{"compound": "fcc platinum", "method": "PBE", "volume [Å³/atom]": 15.6, "experiment": "volume = 15.09 Å³/atom (diffraction)"}
{"compound": "ordered Hf₀.₅Zr₀.₅Cl₄", "space_group": "P2", "system": "at 8 GPa", "method": "MACE-MPA-0+D3(BJ) (machine-learned potential)", "volume [Å³/atom]": 21.6}
{"compound": "RuCo2TiSi4", "space_group": "R-3m", "method": "PBE", "volume [Å³/atom]": 12.7}
{"compound": "ferroelectric LiNbO3", "space_group": "R3c", "system": "-0.5% uniaxial strain along [11-20]", "method": "PBE", "volume [Å³/atom]": 10.9, "experiment": "unstrained LiNbO3 (R3c): volume = 10.55 Å³/atom (diffraction)"}
{"compound": "K₂NaGaP₂", "space_group": "Ibam", "system": "+1.5% [010] uniaxial strain", "method": "PET-OMAD-S (machine-learned potential)", "volume [Å³/atom]": 25.2, "experiment": "unstrained K2NaGaP2 (Ibam): volume = 25.56 Å³/atom (diffraction)"}
{"compound": "VNb₂GeSi₅", "space_group": "I4mm", "system": "at 3 GPa", "method": "LDA", "volume [Å³/atom]": 13.8}
{"compound": "Ag₃CuCo₂Sn₂", "space_group": "Amm2", "system": "+1.5% [100] uniaxial strain", "method": "CHGNet 0.3.0 (machine-learned potential)", "volume [Å³/atom]": 16.7}
{"compound": "double perovskite Rb₂KScF₆", "space_group": "Fm-3m", "method": "PET-OMat-S (machine-learned potential)", "volume [Å³/atom]": 19.3, "experiment": "volume = 18.34 Å³/atom (300 K, diffraction)"}
{"compound": "aluminum trichloride", "space_group": "C2/m", "system": "-0.5% [010] uniaxial strain", "method": "PET-OMAD-S+D3(BJ) (machine-learned potential)", "volume [Å³/atom]": 21.0, "experiment": "unstrained AlCl3 (C2/m): volume = 22.09 Å³/atom (diffraction)"}
{"compound": "barium indium tantalate", "space_group": "P4/mmm", "system": "biaxial ε∥ = -1%, (110) plane", "method": "PBEsol", "volume [Å³/atom]": 14.0}
{"compound": "cubic barium titanium oxide", "space_group": "Pm-3m", "system": "+0.5% [110] uniaxial strain", "method": "PW91+U", "volume [Å³/atom]": 13.3, "experiment": "unstrained BaTiO3 (Pm-3m): volume = 13.14 Å³/atom (298 K, diffraction)"}
{"compound": "Hf₃Zr₃RuN₇", "space_group": "I4mm", "method": "PET-OMAD-S (machine-learned potential)", "volume [Å³/atom]": 11.4}